LDA predicts that Ag2 Mg1 Sc1 [Fm3̄m] (in the MgScCu₂ lattice) has an average DOS within approximately ±0.2 eV of the Fermi level of 0.532 states/eV per atom and a Fermi-surface average of vF of 5.829 10⁵ m/s.
r2SCAN gives Ag1 Li2 Y3 [P4/mmm] a ρph(300 K) in the ab plane of 25.07 μΩ-cm, a phonon-limited electrical resistivity ρc at 300 K of 40.90 μΩ-cm, an electron-phonon coupling parameter of 0.326 and an electron mean free path λ (300 K) of 5.638 nm.
PET-OMAD-S (machine-learned potential) predicts that trigonal BaSi₂ (+0.75% (0001) biaxial strain) has a cell volume per atom of 24.8 Å3/atom. As measured, unstrained BaSi2 (P-3m1) has a volume of 25.20 Å³/atom (diffraction).
PBEsol predicts that Al1 Ba1 Ni1 Pd1 [R3m] has a bulk resistivity × MFP, basal plane of 10.93 10⁻¹⁶ Ω m², a ρλ figure of merit for c-axis transport of 31.20 10⁻¹⁶ Ω m², a ν_VRH of 0.320, a longitudinal sound velocity vl (polycrystalline) of 3.779 km s⁻¹, an isotropic aggregate VS of 1.945 km s⁻¹ and a Debye temperature from elastic wave velocities of 231.8 K.